PET-OMat-S (machine-learned potential) predicts that HfZr4Ag in P4/mmm has a softest optical mode frequency at q = 0 (negative if unstable) of 60.29 cm-1. r²SCAN gives Pd3Si4 in C2/m, No. 12 (+3% biaxial strain in (100), no Poisson relaxation) (remark: doubtful) a ΔE vs. the undeformed cell of 29.55 meV per atom. PBEsol gives ZrTiMn2Cu8Ga4 in I4/mmm, No. 139 a magnetization M of 0.48 μB/atom. PET-OMat-S (machine-learned potential) gives MnV in Pm-3m a shear modulus (VRH average) of 115.3 GPa, a Young's modulus (Voigt–Reuss–Hill average) of 294.7 GPa, an elastic tensor component C11 of 441.1 GPa, an elastic tensor component C12 of 111.8 GPa, an elastic tensor component C44 of 90.50 GPa and a Poisson's ratio νH in the Hill approximation of 0.278. In the lab, unstrained CaTiO3 (Pnma) shows a band gap of 3.6 eV (approximate). CAM-B3LYP predicts that tetragonal calcium titanium oxide (+0.75% [110] uniaxial strain) has a theoretical E_gap of 6.87 eV. PBEsol predicts that K2NbVS4 in P-6m2 (remark: doubtful: the gap is so narrow that the bands may be inverted) has an electron band mass of 0.88 mₑ. LDA gives a two-dimensional crystal of NbSnTe4 a DOS within ~0.2 eV of EF of 0.663 states/eV per atom. HSE06 predicts that TiNb2Ru4Al in R-3m (+2% biaxial strain in the (0001) plane, other dimensions held) has a theoretical E_gap of 0.00 eV. r²SCAN gives Nb5Ir7 in Pmm2, No. 25 a theoretical E_gap of 0.00 eV. As measured, unstrained InSb (ZnS type, F-43m) has a band gap of 0.17 eV (298 K). mBEEF predicts that indium(III) antimonide in P-6m2, No. 187 (at the lattice parameters of InBi) has a theoretical E_gap of 0.00 eV. PBEsol+DMFT gives Mo2WSi3C6 in P3m1, No. 156 a theoretical E_gap of 0.00 eV. PBEsol gives Cd6MgZnS6Se2 in Fmm2, No. 42 (+3.6% (010) biaxial strain) an atomic volume of 25.3 A^3/atom. r²SCAN gives CsNaLaRuO6 in F-43m, No. 216 a DOS within ~0.2 eV of EF of 0.543 states/eV per atom. PBEsol predicts that Hg4ZnSe4Te in Imm2, No. 44 (-1% (001) biaxial strain) has a ΔE vs. the undeformed cell of 0.787 meV per atom and an average of the two in-plane principal stresses (tension taken as positive) of -0.420 GPa. PBEsol gives FePt2Zn in P4/mmm, No. 123 (remark: without LO-TO splitting) a maximum zone-center phonon frequency (no LO-TO splitting) of 263 cm-1. r²SCAN predicts that Ga2AlB2As5 in Cm, No. 8 (-0.5% (010) biaxial strain) has a hole conductivity effective mass (directional harmonic mean) of 0.208 mₑ, a ΔE vs. the undeformed cell of 0.670 meV per atom and an average of the two in-plane principal stresses (tension taken as positive) of -1.153 GPa. PET-OMat-S (machine-learned potential) gives LaNiRuAl2 in P4/nmm, No. 129 a formation energy from the elements of -0.52 eV atom⁻¹. MACE-MPA-0 (machine-learned potential) gives CaLa2CoO6 in R-3, No. 148 an elastic tensor component C44 of 25.18 GPa, a Poisson's ratio νH in the Hill approximation of 0.374, a vL (polycrystal) of 5.038 km s⁻¹, a vt (polycrystal) of 2.261 km s⁻¹ and a Debye temperature from elastic constants of 321.6 K. Experiment gives C24H18N6 (P-1) a = 6.899, b = 8.655, c = 9.67 Å (single crystal, 298 K, single-crystal X-ray diffraction, on the paper's own axes). HSE06+D3 gives C24H18N6 in P-1 a unit cell dimension a of 6.908 Å, a cell length b of 8.559 Å, a length of lattice vector c of 9.521 Å, a density of 1.357 g/cm^3, a mean nearest-neighbour (NN) spacing of 1.153 Å and a distance from hydrogen to the closest atom in its first coordination shell of 1.019 Å. PET-OMat-S (machine-learned potential) gives MgHg3SSe3 in P3m1, No. 156 a shear modulus (VRH average) of 14.87 GPa, a Young's modulus (Voigt–Reuss–Hill average) of 40.07 GPa, an elastic tensor component C11 of 64.71 GPa, an elastic tensor component C12 of 37.16 GPa, an elastic tensor component C13 of 29.20 GPa and an elastic tensor component C33 of 73.54 GPa. N12 gives CoTi2Te4 in C2/m, No. 12 a DOS within ~0.2 eV of EF of 0.715 states/eV per atom. PBEsol predicts that Fe2CoCuB4 in Imm2, No. 44 (-2.4% [100] uniaxial strain) has a DOS within ~0.2 eV of EF of 0.546 states/eV per atom, a near-EF spin polarization of -38.78 %, a largest single-site spin moment (m_max) of 0.820 μB, a ΔE vs. the undeformed cell of 3.815 meV per atom and a uniaxial stress (tension positive) of -6.109 GPa. Experiment gives unstrained CrSBr (orthorhombic layered van der Waals, Pmmn) a saturation moment per atom of 0.9167 μB (single crystal, in a saturating field, magnetization). LDA predicts that chromium sulfur bromide in Pmmn, No. 59 (at the lattice parameters of CrSCl) has a magnetization M of 1.00 μB/atom. r²SCAN gives Ta2IrAl5 in C2/m (+2.4% uniaxial strain along [010]) an atomic volume of 15.9 A^3/atom.